PbGe3Se4 (#6), under biaxial strain of +3% in the (001) plane; LDA; hole effective mass (harmonic mean over directions) 0.802 m₀; energy difference ΔE with respect to the unstrained lattice 11.50 meV/atom; average in-plane stress (tensile positive) 2.479 GPa
K4ZnAsP (#160), under uniaxial strain of +3% in the [11-20] direction; PBE; average electron effective mass 0.26 m₀
B1 AlN; WC (remark: doubtful: it includes the strain energy of another functional's geometry); energy difference ΔE with respect to the wurtzite phase 117.0 meV/atom
NbO2 (I41/amd); PET-OMAD-S (machine-learned potential); average volume per atom 11.7 Å³/atom; vs lab value: NbO2 (I41/a): volume = 11.72 Å³/atom (diffraction)
CoTe (#194); WC; density of states within about 0.2 eV of the Fermi energy 0.819 states/eV per atom; mean carrier speed at the Fermi energy 3.448 10⁵ m/s
HfTiN (#65), under uniaxial strain of -0.5% in the [100] direction; r²SCAN; longest N–neighbour distance in the first coordination sphere 2.219 Å; avg. transverse strain ε_T 0.093 %
ZrWN2 (#174); PBE; unit-cell edge length a 5.290 Å; length of lattice vector c 5.879 Å; theoretical density 10.60 g/cc; average nearest-neighbour interatomic distance 2.108 Å; shortest bond length from N to its first coordination sphere 2.014 Å; longest N–neighbour distance in the first coordination sphere 2.264 Å
AuCuSn2 (#146), under biaxial strain of -1% in the (0001) plane; RPBE; average volume per atom 22.4 Å³/atom
CaMgCo2Al8 (#65), under biaxial strain of -1% in the (001) plane; PET-OMat-S (machine-learned potential); average volume per atom 17.8 Å³/atom
Sn3Sb2Te6 (C2/m), +1% biaxial strain in the (010) plane; PET-OMAD-S (machine-learned potential); energy difference ΔE with respect to the unstrained lattice 1.876 meV/atom; average in-plane stress (tensile positive) 0.941 GPa
SrCl2 (#58); r²SCAN; lowest optical-branch frequency at the BZ center (negative for an imaginary mode) 45.46 cm⁻¹
Hg7S5Se2 (#119); Stillinger-Weber (force field); Hill-averaged shear modulus G_H 22.44 GPa; VRH Young's modulus 60.17 GPa; elastic stiffness constant C11 95.97 GPa; elastic stiffness constant C12 41.54 GPa; elastic stiffness constant C13 51.81 GPa; elastic stiffness constant C33 85.24 GPa
A7 Sb, at a pressure of 3 GPa; PBE (remark: doubtful: the k-mesh, or the interpolation on it, may be too coarse); density of states within about 0.2 eV of the Fermi energy 0.079 states/eV per atom; direction-averaged Drude plasma frequency 2.599 eV; Drude ħω_p (ab-plane component) 2.859 eV; ħω_p,c 1.978 eV; direction-averaged ρλ 66.69 10⁻¹⁶ Ω m²; ρλ perpendicular to the c-axis 57.45 10⁻¹⁶ Ω m²
BaCo2CN (#69), under biaxial strain of -1.5% in the (001) plane; PBE; average volume per atom 17.0 Å³/atom
CdMnTe2 (#160); LDA (remark: not the ground state); bulk modulus B 46 GPa; vs lab value: Cd0.5Mn0.5Te (alloy, zincblende, F-43m): bulk modulus = 40 GPa (ultrasonic)
Ga2AlP3 (I-4m2); PET-MAD-S 1.6+D3(BJ) (machine-learned potential); average volume per atom 20.0 Å³/atom
PbSnSSe (#38), under uniaxial strain of -1% in the [100] direction; r²SCAN+rVV10; longest Se–neighbour distance in the first coordination sphere 2.995 Å; avg. transverse strain ε_T 0.316 %
rhombohedral GeSe; PBE; Hill-averaged shear modulus G_H 25.22 GPa; VRH Young's modulus 61.49 GPa; elastic stiffness constant C11 98.29 GPa; elastic stiffness constant C12 23.95 GPa; elastic stiffness constant C13 21.67 GPa
AgInAu2Sn (#156), under biaxial strain of -1.2% in the (10-10) plane; PBE; length of lattice vector c 6.047 Å; theoretical density 10.84 g/cc; average nearest-neighbour interatomic distance 2.802 Å; shortest bond length from Sn to its first coordination sphere 2.819 Å; longest Sn–neighbour distance in the first coordination sphere 3.684 Å; lattice strain perpendicular to the (10-10) planes 2.243 %
C11b MoSi2; PET-MAD-S 1.6 (machine-learned potential); bulk modulus B 187 GPa; vs lab value: bulk modulus = 188.7 GPa (tetragonal, 298 K, sample density 5.966 g/cm3, about 95% dense)
La2TiGaO6 (#123), at a pressure of 20 GPa; PBEsol; relative volume change -8.148 %
InGaSc2N4 (#156), P3m1 configuration, 10% heteroatomic pairs; HSE06 (remark: doubtful: it includes the strain energy of another functional's geometry); E − E(P3m1 order, 20% unlike pairs) -7.700 meV/atom
InGaSbAs (#24); PBE; bulk modulus B 46 GPa
Ga4B2N3P3 (#156); rev-vdW-DF2; formation enthalpy -0.16 eV per atom
Ni4AuCuSn2 (#38); PBEsol; average volume per atom 13.6 Å³/atom
HgZn2Sn (#216), at a pressure of 3 GPa; WC (remark: doubtful); density of states within about 0.2 eV of the Fermi energy 0.366 states/eV per atom
ordered Sn0.125Ge0.875 (#8), shear strain of +4.5% between the [010] and [100] directions; TPSS; density of states within about 0.2 eV of the Fermi energy 0.042 states/eV per atom; energy difference ΔE with respect to the unstrained lattice 5.221 meV/atom; tangential stress 1.465 GPa
SnGe2SiO8 (#44); r²SCAN; average electron effective mass 0.29 m₀
Li6SiWTe8 (#111), under biaxial strain of -0.8% in the (001) plane; r²SCAN+rVV10; energy difference ΔE with respect to the unstrained lattice 0.267 meV/atom; average in-plane stress (tensile positive) -0.164 GPa
anatase-type SnO2 (#141); rigid-ion Morse (force field) (remark: without LO-TO splitting); highest-frequency Γ mode without LO–TO splitting 773 cm⁻¹; vs lab value: SnO2 (rutile, P42/mnm): highest zone-centre phonon = 782 cm⁻¹ (single crystal, B2g, Raman active)
CdHg2Te3 (#5), uniaxially strained by +1.5% along [100], zero transverse strain; PBEsol; average nearest-neighbour interatomic distance 2.750 Å; shortest bond length from Cd to its first coordination sphere 2.810 Å; longest Cd–neighbour distance in the first coordination sphere 2.923 Å
Cu (#225); PBEsol; density of states within about 0.2 eV of the Fermi energy 0.287 states/eV per atom; mean carrier speed at the Fermi energy 11.27 10⁵ m/s; Hill-averaged shear modulus G_H 65.74 GPa; VRH Young's modulus 175.5 GPa; elastic stiffness constant C11 220.9 GPa; elastic stiffness constant C12 154.9 GPa; vs lab value: shear modulus = 48.3 GPa (fcc), Young's modulus = 124 GPa (fcc), C11 = 169 GPa, C12 = 122 GPa (fcc)